Formula  Symmetry  Case  Method  Remark  Result  observed
SrAg2S2  I41/amd  -2% uniaxial strain along [110]  WC  -  calculated band gap 1.92 eV  -
tetragonal FeCd2Ag  P4/mmm, tetragonal  ε_biax = +1% in the (001) plane  hybrid DFT (HSE06)  -  density of states N(E) averaged over approximately EF ± 0.2 eV 0.334 states/eV per atom; electron spin polarization in an energy window around EF -30.83 %; largest on-site spin moment 3.379 μB  -
rhombohedral CdZn4S3Te2  R3m, rhombohedral  at a pressure of 2 GPa  HSE12s  -  calculated smallest direct gap 1.373 eV  -
rhombohedral LaIrCuZn  R3m, rhombohedral  in the unit cell of SrIrCuZn  MACE-MPA-0 (machine-learned potential)  -  lowest zone-center optical phonon frequency (negative if imaginary) 58.32 cm⁻¹  -
cubic RhSn2  Fm-3m, cubic  -  DFT-LDA  without LO-TO splitting  highest phonon wavenumber at q = 0 (without LO–TO splitting) 166 cm⁻¹  -
tetragonal ordered Cd0.75Hg0.25Pt  I4/mmm, tetragonal  -  DFT (PBEsol)  without LO-TO splitting  highest phonon wavenumber at q = 0 (without LO–TO splitting) 175 cm⁻¹  -
In5P4As  Imm2  -  DFT (PBEsol)  -  longitudinal wave speed cL in a polycrystal 4.624 km s⁻¹; transverse sound velocity vt of the polycrystalline aggregate 2.506 km s⁻¹; Debye temperature (elastic) 281.3 K  -
orthorhombic TaMo5  Cmmm, orthorhombic  ε_biax = +2% in the (001) plane  r2SCAN+SOC  doubtful  strain energy 16.27 meV/atom  -
tetragonal ordered Si0.75Ge0.25O2  P-4, tetragonal  -  DFT (r2SCAN)  -  mass density 2.626 g/cm³; average nearest-neighbor distance ⟨dNN⟩ 1.627 Å; a-axis lattice constant 4.930 Å; unit-cell parameter c 7.412 Å; mean interatomic distance between silicon and its 4 nearest neighbouring atoms 1.618 Å; mean interatomic distance between germanium and its 4 nearest neighbouring atoms 1.729 Å  -
HP-clinoenstatite magnesium metasilicate  -  ε_biax = -0.75% in the (001) plane  MS1  -  volume 10.1 Å3/atom  unstrained MgSiO3 (Pbca): volume = 10.40 Å³/atom (diffraction)
trigonal Sn5Si2C  P3m1, trigonal  at a pressure of 2 GPa  GFN1-xTB (tight binding)  without LO-TO splitting  highest phonon wavenumber at q = 0 (without LO–TO splitting) 810 cm⁻¹  -
KTlSn2Br6  R3  -  MACE-MPA-0 (machine-learned potential)  without LO-TO splitting  highest phonon wavenumber at q = 0 (without LO–TO splitting) 165 cm⁻¹  -
hexagonal MgZn2S3  P63mc, hexagonal  in the unit cell of CdZn2S3  hybrid DFT (HSE06)  -  calculated band gap 3.34 eV  -
tetragonal tellurium dioxide (TeO2)  P42/mbc, tetragonal  -  HSE06+D3(BJ)  -  calculated band gap 4.77 eV  TeO2 (α, P41212): optical gap = 3.75 eV
Fr2KYBr6  Fm-3m  -  DFT (PBEsol)  -  calculated smallest direct gap 4.091 eV  -
monoclinic Li2ThSnSe4  P2/m, monoclinic  (001) biaxial strain, ε∥ = -3%, ε⊥ = 0  DFT (r2SCAN)  -  calculated band gap 0.72 eV  -
CsH2P  Cm  -  RPA@r2SCAN  -  ΔEf -0.37 eV/atom  -
tetragonal Ta2Ti2GeSi  P4mm, tetragonal  -  SOGGA  without LO-TO splitting  highest phonon wavenumber at q = 0 (without LO–TO splitting) 422 cm⁻¹  -
tetragonal VAgZn2  P4/mmm, tetragonal  -  DFT (PBEsol)  -  second-order elastic constant C13 116.3 GPa; second-order elastic constant C33 165.7 GPa; second-order elastic constant C44 79.88 GPa; Drude plasma energy ħω_p averaged over directions 4.888 eV; Drude plasma frequency for light polarized in the basal plane 5.183 eV; Drude plasma energy ħω_p along the c axis 4.236 eV  -
orthorhombic AgNCO  Cmcm, orthorhombic  ε_biax = +0.8% in the (010) plane  rVV10  -  calculated band gap 1.87 eV  unstrained AgNCO (Cmcm): optical gap = 4.0 eV (optical)
cubic gallium vanadate (GaVO4)  F-43m, cubic  -  DFT (PBEsol)  -  ΔEf -2.18 eV/atom  -
white tin (tin)  -  +0.5% strain applied along the [100] axis  DFT (PBEsol)  -  density of states N(E) averaged over approximately EF ± 0.2 eV 0.467 states/eV per atom; average vF 12.79 10⁵ m/s; strain energy 0.060 meV/atom; uniaxial stress (tension positive) 0.106 GPa  -
triclinic OsSi4P4  P1, triclinic  -3% strain applied along the [010] axis  DFT (r2SCAN)  -  volume 16.6 Å3/atom  -
orthorhombic IrAl5  Pmmm, orthorhombic  -  DFT (r2SCAN)  -  volume 14.9 Å3/atom  -
WMo2S5Te  Cm  -  DFT-LDA  -  volume 18.5 Å3/atom  -
hexagonal Ti2Al  P-62m, hexagonal  -  hybrid DFT (HSE06)  -  ΔEf -0.29 eV/atom  -
tetragonal Y2NiN2  I4/mmm, tetragonal  -  DFT (PBEsol)  -  mass density 6.308 g/cm³; average nearest-neighbor distance ⟨dNN⟩ 2.030 Å; a-axis lattice constant 3.424 Å; unit-cell parameter c 11.88 Å; mean Ni-site bond distance (CN = 2) 1.861 Å  -
monoclinic Mg2Cd2Hg2Te5S  C2, monoclinic  -  DFT (r2SCAN)  -  volume 32.8 Å3/atom  -
tetragonal HfZrW2Ge2  I4mm, tetragonal  -  DFT (PBEsol)  -  volume 17.3 Å3/atom  -
Y2PdGe  Amm2  -  DFT (PBEsol)  -  density of states N(E) averaged over approximately EF ± 0.2 eV 0.523 states/eV per atom; average vF 3.257 10⁵ m/s; G_Hill 38.02 GPa; Hill-averaged Young's modulus 99.68 GPa; Drude plasma energy ħω_p averaged over directions 2.704 eV; ⟨ρλ⟩ (orientational average) 26.19 10⁻¹⁶ Ω m²  -
tetragonal GaAl2P2Sb  I-4m2, tetragonal  ε_biax = +1% in the (001) plane  MS2  -  strain energy 1.733 meV/atom; average in-plane stress (tensile positive) 1.184 GPa  -
CuAu-ordered Ga0.5Al0.5As  -  -  DFT (r2SCAN)  -  a-axis lattice constant 4.014 Å; unit-cell parameter c 5.665 Å; mass density 4.486 g/cm³; average nearest-neighbor distance ⟨dNN⟩ 2.455 Å; minimum distance from As to its nearest neighbors 2.453 Å; largest As–ligand distance in the first coordination shell 2.459 Å  -